At the vdW-DF-C09 level, H substituting for O (6-fold site) in Ca₂Ga₂O₅ in Ima2 (1 out of 20) shows a calculated largest spacing between adjacent energy levels near the Fermi level of 2.855 eV and a calculated ε(lowest unoccupied) − ε(highest occupied) of 0.000 eV.
At the DFT (r2SCAN) level, a neutral Ag vacancy in AgGa₂S₃I in P1 (35-atom host supercell) shows a calculated largest spacing between adjacent energy levels near the Fermi level of 1.721 eV and a calculated ε(lowest unoccupied) − ε(highest occupied) of 0.000 eV.
At the DFT-PBEsol level, a neutral Te vacancy (site 4 of 7) in ordered CdSe₀.₁₂₅Te₀.₈₇₅ in R3m (48-atom host supercell) shows a calculated largest spacing between adjacent energy levels near the Fermi level of 0.581 eV and a calculated ε(lowest unoccupied) − ε(highest occupied) of 0.581 eV.
At the hybrid DFT (HSE06) level, Ga substituting for In (4-fold site) in InBr₂ (indium dibromide) in Pnna (1 out of 16) shows a calculated largest spacing between adjacent energy levels near the Fermi level of 3.173 eV and a calculated ε(lowest unoccupied) − ε(highest occupied) of 3.173 eV.
According to hybrid DFT (HSE06), Mg substituting for Ca in CaWO₄ (calcium tungsten oxide) in P2/c (1 out of 4) has a calculated largest spacing between adjacent energy levels near the Fermi level of 5.016 eV and a calculated ε(lowest unoccupied) − ε(highest occupied) of 5.016 eV.
At the DFT-PBEsol level, a neutral Cd-on-Hg antisite defect in Cd₄HgZnSe₆ in P3m1 (48-atom host supercell) shows a calculated largest spacing between adjacent energy levels near the Fermi level of 0.230 eV and a calculated ε(lowest unoccupied) − ε(highest occupied) of 0.230 eV.
At the DFT (LDA) level, a neutral In vacancy in In₂STe₂ in Cm (35-atom host supercell) (remark: doubtful: the cell, or its vacuum, may be too small for this result) shows a calculated largest spacing between adjacent energy levels near the Fermi level of 0.774 eV and a calculated ε(lowest unoccupied) − ε(highest occupied) of 0.090 eV.
At the r2SCAN+rVV10 level, Sb substituting for Mn in Y₂ZnMnO₆ in C2/m (1 out of 4) (remark: doubtful) shows a calculated largest spacing between adjacent energy levels near the Fermi level of 1.823 eV.
At the DFT-PBEsol level, MgCdSSe in Cm shows a calculated largest spacing between adjacent energy levels near the Fermi level of 1.562 eV and a calculated ε(lowest unoccupied) − ε(highest occupied) of 1.562 eV.
At the DSH level, rock-salt PbSe in Fm-3m shows a calculated largest spacing between adjacent energy levels near the Fermi level of 0.638 eV and a calculated ε(lowest unoccupied) − ε(highest occupied) of 0.638 eV. Experiment gives PbSe (Fm-3m) a band gap of 0.26 eV (295 K, optical absorption edge).
At the DSH level, Ti substituting for Ag in AgNCO in Cmcm (8.33% Ti) (remark: doubtful: the moment doesn't fit the electron count, so bands are partly filled on this k-mesh) shows a calculated largest spacing between adjacent energy levels near the Fermi level of 1.832 eV, a calculated ε(lowest unoccupied) − ε(highest occupied) of 0.000 eV, a net magnetic moment of the simulation cell (spin only) of 1.75 μ_B and a max. atomic spin moment ms of 1.360 μ_B. Experiment gives undoped AgNCO (Cmcm) an optical gap of 4.0 eV (optical).
According to DFT-PBEsol, Ir substituting for Ca (site 1 of 2) in Ca₃V₂O₈ (calcium orthovanadate) in C2/m (1 out of 12) (remark: doubtful: the cell's symmetry or starting geometry may have kept it from a lower structure) has a calculated largest spacing between adjacent energy levels near the Fermi level of 1.377 eV and a calculated ε(lowest unoccupied) − ε(highest occupied) of 0.134 eV. In the lab, undoped Ca3V2O8 (R3c) shows a band gap of 3.55 eV (powder, UV-vis diffuse reflectance).